DFT results

DFT-PBE predicts that rhombohedral Ag<sub>2</sub>Cu<sub>2</sub>Al (R3m, no. 160) has an atomic volume of 15.2 Å^3/atom.
CHGNet 0.3.0 (machine-learned potential) gives 2H delafossite CuAlO<sub>2</sub> (uniaxial strain ε = -4.5% along [0001]) an atomic volume of 10.1 Å^3/atom. Experiment gives unstrained CuAlO2 (P63/mmc) a volume of 9.99 Å³/atom (diffraction).
SevenNet-l3i5 (machine-learned potential) predicts that rutile TiO2 (P42/mnm) (-1.5% biaxial strain in the (001) plane) has an atomic volume of 10.5 Å^3/atom. In experiments on unstrained TiO2 (P42/mnm), the volume is 10.39 Å³/atom (300 K, diffraction).
RPBE gives Li4SrSe2I2 (P4/mmm) an atomic volume of 30.7 Å^3/atom.
DFT-PBEsol gives tetragonal TiVO<sub>4</sub> (I-4m2, no. 119) ((110)-plane biaxial strain: +1%) an atomic volume of 11.0 Å^3/atom.
DFT-PBE gives rhombohedral HfNbC<sub>2</sub> (R-3m, no. 166) an atomic volume of 11.9 Å^3/atom.
GFN1-xTB (tight binding) predicts that rhombohedral ordered AlAs<sub>0.75</sub>Sb<sub>0.25</sub> (R3m, no. 160) ((0001)-plane biaxial strain: +2%) has an atomic volume of 23.1 Å^3/atom.
PET-MAD-S 1.6 (machine-learned potential) gives infinite-layer CaCuO<sub>2</sub> ((100)-plane biaxial strain: -3%) an atomic volume of 11.1 Å^3/atom.
DFT-PBEsol gives tetragonal ordered Mg<sub>0.6</sub>Cd<sub>0.4</sub>O (I4/mmm, no. 139) ((100)-plane biaxial strain: +1.2%) an atomic volume of 11.3 Å^3/atom.
DFT-r2SCAN predicts that TiNb4CN4 (C2/m) (+2% uniaxial strain along [100]) has an atomic volume of 10.7 Å^3/atom.
MACE-MPA-0 (machine-learned potential) gives orthorhombic FeCo<sub>7</sub> (Cmm2, no. 35) (uniaxial strain ε = +2% along [010]) an atomic volume of 11.2 Å^3/atom.
DFT-r2SCAN predicts that CsCl-type MgPd (Pm-3m, no. 221) (uniaxial strain ε = +1% along [001]) has an atomic volume of 15.6 Å^3/atom. Measurements on unstrained MgPd (Pm-3m) find a volume of 15.19 Å³/atom (diffraction).